{"formula": "rhombohedral Ni-Fe compound Ni3Fe", "sg": "R-3m", "case": "-1% (0001) biaxial strain", "experiment": "unstrained Ni3Fe (Pm-3m): saturation moment per atom = 1.183 μB (magnetic induction)", "xc": "PBEsol", "net magnetic moment [μB/atom]": 1.1}